First-principles data

| formula | symmetry | functional | volume [Å³/atom] | experiment |
|---|---|---|---|---|
| Si6VW2 | Immm | PBEsol | 13.2 | - |
| RuSn2 | I4/mcm | PBEsol | 19.2 | volume = 19.37 Å³/atom (diffraction) |